triclinic CH8N4O4S (No. 2), at a pressure of 2 GPa | r²SCAN+rVV10 | theoretical band gap E_g: 5.81 eV
rhombohedral In4GaAs4Bi (No. 160) | r2SCAN | E_f: -0.31 eV per atom
TlAlPAs (Pmm2) | MACE-MPA-0 (machine-learned potential) | E_f: -0.15 eV per atom
MgNiGa5 (P4/mmm) | PBEsol | average volume per atom: 16.2 A^3/atom
trigonal TaRuAgO6 (tantalum ruthenium silver oxide) (No. 149) | MACE-MPA-0 (machine-learned potential) | average volume per atom: 13.0 A^3/atom
rhombohedral intermetallic Ru3Ni2 (No. 166), at the lattice parameters of Co3Ni2 | r2SCAN | average distance from each atom to its closest neighbor: 2.409 Å | average nearest-neighbor distance at the 12-coordinate Ru site: 2.497 Å
tetragonal intermetallic BaAuZn2Ga (No. 107) | PBEsol | minimum optical phonon frequency ω_min at the Γ point (imaginary modes negative): 51.79 cm-1
cubic Mn2CoGe (manganese cobalt germanide) (No. 216) | LDA (remark: doubtful) | total magnetic moment per atom: 0.73 μB per atom [observed: saturation moment per atom 0.7475 μB (polycrystal, 5 K, SQUID)]
C28H20N2O2S2 (P21/c), at 0.5 GPa | r²SCAN+rVV10 | theoretical direct band gap: 1.417 eV
CsCl-type LaSb (Pm-3m) | r2SCAN | unit-cell edge length a: 3.972 Å | density: 6.907 g/cc | average distance from each atom to its closest neighbor: 3.440 Å
tetragonal AgCu2GaSe4 (silver copper gallium selenide) (No. 121) | PET-OMat-S (machine-learned potential) | average volume per atom: 23.0 A^3/atom
orthorhombic Al5N3PAs (No. 44), +0.5% (010) biaxial strain | HSE06 | theoretical direct band gap: 0.911 eV
monoclinic C14H8S6 (No. 14) | DD-RSH-CAM | theoretical direct band gap: 2.882 eV
orthorhombic Bi2TeO6 (No. 64), +2% [010] uniaxial strain | EV93 | theoretical band gap E_g: 1.87 eV
Nb (Im-3m) | TM | average volume per atom: 17.8 A^3/atom [observed: volume 17.98 Å³/atom (diffraction)]
tetragonal intermetallic MnFe5Cd4 (No. 123), at the lattice parameters of MnFe5Ga4 | LDA | total magnetic moment per atom: 0.91 μB per atom
tetragonal TaO (tantalum oxide) (No. 119) | r2SCAN (remark: doubtful) | average volume per atom: 12.6 A^3/atom [observed: TaO (Fm-3m): volume 10.50 Å³/atom (diffraction)]
Sr2CdPBi (P4/mmm) | PET-MAD-S 1.6 (machine-learned potential) | single-crystal elastic constant C44: 14.56 GPa | VRH Poisson's ratio: 0.253 | polycrystalline longitudinal elastic wave velocity v_l: 3.502 km s⁻¹ | transverse elastic wave velocity in the polycrystal: 2.013 km s⁻¹ | elastic Debye temperature θ_D: 206.8 K
tetragonal Ga4NPAs2 (No. 115) | PET-OMAD-S (machine-learned potential) | average volume per atom: 18.7 A^3/atom
cubic PdTe (palladium telluride) (No. 216) | RPA@r²SCAN | E_f: -0.04 eV per atom [observed: PdTe (P63/mmc): formation enthalpy -39 kJ/mol (298 K)]
trigonal PbMg7S6Se2 (No. 156), at the lattice parameters of CdMg7S6Se2 | r²SCANh | theoretical direct band gap: 2.723 eV
W4SO7 (R3) | r2SCAN | average volume per atom: 11.0 A^3/atom
SrRuTeO6 (P312), -2.25% biaxial strain in the (0001) plane, other dimensions held | r2SCAN | total magnetic moment per atom: 0.22 μB per atom
orthorhombic intermetallic Ti2Pt3 (No. 63), +0.8% [001] uniaxial strain | r2SCAN | longest Pt–X distance (X = first-shell neighbor): 3.099 Å | mean lateral strain ε_lat: -0.222 %
orthorhombic SrAsF (No. 63) | SevenNet-l3i5 (machine-learned potential) (remark: doubtful: it relaxed to a cell whose proportions differ from the given one's by over 8%) | incompressibility: 49 GPa
rhombohedral Cu7S5SeTe (No. 160) | PBEsol | E_f: -0.15 eV per atom
trigonal VPt2Se3Te3 (No. 157) | rev-vdW-DF2 | total magnetic moment per atom: 0.14 μB per atom
Zn2SSe (Pmmn) | MACE-MPA-0 (machine-learned potential) | average volume per atom: 17.9 A^3/atom
tetragonal Mn2CuNiSe4 (manganese copper nickel selenide) (No. 111) | optB88-vdW | total magnetic moment per atom: 0.88 μB per atom
tetragonal Ca2SnO4 (calcium tin oxide) (No. 139) | r2SCAN | average volume per atom: 13.8 A^3/atom [observed: Ca2SnO4 (Pbam): volume 13.02 Å³/atom (diffraction)]
rhombohedral intermetallic Mg3VIr4 (No. 166) | LDA (remark: doubtful: it includes the strain energy of another functional's geometry) | E_f: -0.42 eV per atom
zircon-type ScVO4, -1.2% [001] uniaxial strain | HSE06 | theoretical direct band gap: 4.292 eV | median energy of optical transitions: 8.621 eV | strain-induced change in total energy: 1.424 meV per atom | tension-positive uniaxial stress: -3.184 GPa [observed: unstrained ScVO4 (I41/amd): optical gap 3.49 eV (77 K, lowest band of the luminescence excitation spectrum)]